crystal & space group & theory & volume [Å³/atom] & measured \\
\hline
Ru5Ta4Sc & #123 & r²SCAN & 15.9 & - \\
HfSe & #62 & r²SCAN & 19.8 & - \\
VCr3Ni12 & P4/mmm & r²SCAN & 11.0 & - \\
MgLa3 & #139 & r²SCAN & 33.5 & - \\
Nb2P4O15 & P-1 & r²SCAN & 14.3 & volume = 13.70 Å³/atom (diffraction) \\
Mg2Na2P3O9N & #198 & r²SCAN & 11.6 & volume = 11.62 Å³/atom (300 K, diffraction) \\
Ru2Ta2La & #139 & r²SCAN & 20.9 & - \\
LaCe3N4 & Cmmm & r²SCAN & 16.9 & - \\
GaIr5Ta4 & #47 & r²SCAN & 15.5 & - \\
ThPbCl14 & #1 & r2SCAN+rVV10 & 29.1 & - \\
NpO6S & #14 & r2SCAN+U & 15.4 & - \\
LaTlK2O4 & #10 & r²SCAN & 17.1 & - \\
Rh3Ni3MgP4 & #187 & r²SCAN & 12.8 & - \\
PtAc4Se3 & #65 & r2SCAN+rVV10 & 31.6 & - \\
Ga2ZnPdBa & #119 & r²SCAN & 21.8 & - \\
CrMgCsCl6 & #149 & r2SCAN+U+rVV10 & 29.5 & - \\
HgGeWO6 & #149 & r²SCAN & 12.3 & - \\
Ga3NiTi4 & #25 & r²SCAN & 15.4 & - \\
AsP3 & R3m & r2SCAN+rVV10 & 23.0 & - \\
MnNa6I2Br6 & #225 & r2SCAN+U+rVV10 & 29.3 & - \\
Bi2MgCrO6 & P-1 & r2SCAN+U & 11.7 & - \\
AgPtSr2 & #11 & r²SCAN & 28.5 & - \\
RuSc2Y & #63 & r²SCAN & 23.1 & - \\
Ni4TaHf & #74 & r²SCAN & 13.4 & - \\
URa3O6 & #14 & r²SCAN & 19.8 & - \\
Ir3NiY4 & #47 & r²SCAN & 19.8 & - \\
Sn2FeTa6 & #189 & r²SCAN & 17.9 & - \\
Pd2IrRuLa8 & #10 & r²SCAN & 32.5 & - \\
C18H10Cl6N4 & #15 & r2SCAN+rVV10 & 12.3 & - \\
CrMo2W3 & #65 & r²SCAN & 15.1 & - \\
LaCu3Ge & Cmcm & r²SCAN & 17.7 & - \\
NH4FeCl4 & #88 & r2SCAN+U+rVV10 & 17.5 & - \\